Calculated properties

| formula | space group | system | experimental value | theory | remark | result |
|---|---|---|---|---|---|---|
| portlandite (CaH<sub>2</sub>O<sub>2</sub>) | - | neutral hydrogen vacancy (V<sub>H</sub>), cell size N<sub>atoms</sub> = 70 | - | DD-r2SCANH | doubtful | calculated largest eigenvalue gap in the neighborhood of the Fermi level 6.388 eV |
| LiInP<sub>2</sub>O<sub>7</sub> | No. 4 | lithium-site magnesium (Mg<sub>Li</sub>), on 1 of 6 sublattice sites | - | optB88-vdW | - | calculated largest eigenvalue gap in the neighborhood of the Fermi level 3.049 eV; calculated occupied-unoccupied gap 0.246 eV |
| Fe3Al2Si3 | P-1 | - | band gap = 0.18 eV (polycrystal, Arrhenius plot of resistivity) | hybrid DFT (HSE06) | - | calculated largest eigenvalue gap in the neighborhood of the Fermi level 0.984 eV; calculated occupied-unoccupied gap 0.984 eV |
| KYRuH<sub>6</sub> | No. 216 | neutral yttrium vacancy (V<sub>Y</sub>), cell size N<sub>atoms</sub> = 72 | - | DD-r2SCANH | doubtful | calculated largest eigenvalue gap in the neighborhood of the Fermi level 1.505 eV |
| ordered In<sub>0.25</sub>Al<sub>0.75</sub>P | No. 8 | aluminum-site gallium (Ga<sub>Al</sub>) (site 3 of 3), on 1 of 18 sublattice sites | - | HISS | - | calculated largest eigenvalue gap in the neighborhood of the Fermi level 2.688 eV; calculated occupied-unoccupied gap 2.688 eV |
| Pb3CdSn2S6 | P-1 | neutral Sn-on-Pb antisite (site 1 of 2), 36-atom cell | - | PBE0+SOC | doubtful: the k-points may have missed a band edge, or a crossing of bands | calculated largest eigenvalue gap in the neighborhood of the Fermi level 1.134 eV; calculated occupied-unoccupied gap 1.134 eV |
| NbSn<sub>3</sub>S<sub>8</sub> | - | niobium-site antimony (Sb<sub>Nb</sub>) in a sheet, on 1 of 4 sublattice sites | - | rev-vdW-DF2 | - | calculated largest eigenvalue gap in the neighborhood of the Fermi level 0.505 eV; calculated occupied-unoccupied gap 0.275 eV |
| SrTi<sub>2</sub>O<sub>5</sub> | No. 5 | neutral titanium vacancy (V<sub>Ti</sub>) (site 1 of 3), cell size N<sub>atoms</sub> = 48 | - | B3LYP | - | calculated largest eigenvalue gap in the neighborhood of the Fermi level 2.949 eV; calculated occupied-unoccupied gap 2.949 eV; net spin magnetisation per cell 2 μB; highest spin moment of any atom 0.640 μB |
| SiO2 | C2/c | Re substituting for Si (site 1 of 2), 1 in 18 | undoped SiO2 (phase not stated): band gap = 9.0 eV (300 K) | r2SCAN+rVV10 | - | calculated largest eigenvalue gap in the neighborhood of the Fermi level 3.043 eV; calculated occupied-unoccupied gap 1.611 eV |
| Ba<sub>2</sub>Cu<sub>2</sub>Cd<sub>2</sub>S<sub>5</sub> | No. 12 | copper-site silver (Ag<sub>Cu</sub>), on 1 of 6 sublattice sites | undoped Ba2Cu2Cd2S5 (C2/m): band gap = 2.21 eV (UV-vis diffuse reflectance) | Hartree-Fock | - | calculated largest eigenvalue gap in the neighborhood of the Fermi level 8.700 eV; calculated occupied-unoccupied gap 8.700 eV |
| CaF2 | P-62m | neutral Ca vacancy (site 2 of 2), 27-atom cell | undoped CaF2 (Fm-3m): band gap = 12.6 eV | DFT (r2SCAN) | - | calculated largest eigenvalue gap in the neighborhood of the Fermi level 8.030 eV; calculated occupied-unoccupied gap 0.000 eV |
| ordered CdSnP<sub>1.5</sub>Sb<sub>0.5</sub> | No. 5 | tin-site lead (Pb<sub>Sn</sub>), on 1 of 8 sublattice sites | - | hybrid DFT (HSE06) | - | calculated largest eigenvalue gap in the neighborhood of the Fermi level 0.649 eV; calculated occupied-unoccupied gap 0.649 eV |
| MgZnSiO<sub>4</sub> | No. 12 | - | - | SG4 | - | calculated largest eigenvalue gap in the neighborhood of the Fermi level 3.212 eV; calculated occupied-unoccupied gap 3.212 eV |
| TaVO<sub>5</sub> | No. 26 | neutral interstitial copper (Cu<sub>i</sub>), cell size N<sub>atoms</sub> = 28 | - | hybrid DFT (HSE06) | - | calculated largest eigenvalue gap in the neighborhood of the Fermi level 0.946 eV; calculated occupied-unoccupied gap 0.748 eV; net spin magnetisation per cell 1 μB; highest spin moment of any atom 0.928 μB |
| SiTe | Cmc21 | - | SiTe (amorphous): optical gap = 1.24 eV (mobility edge to mobility edge transition, pump-probe reflectivity) | DFT (LDA) | - | calculated largest eigenvalue gap in the neighborhood of the Fermi level 0.300 eV; calculated occupied-unoccupied gap 0.300 eV |
| GaAlBP<sub>3</sub> | No. 8 | neutral gallium vacancy (V<sub>Ga</sub>) (site 2 of 2), cell size N<sub>atoms</sub> = 36 | - | BLYP | - | calculated largest eigenvalue gap in the neighborhood of the Fermi level 0.814 eV; calculated occupied-unoccupied gap 0.000 eV |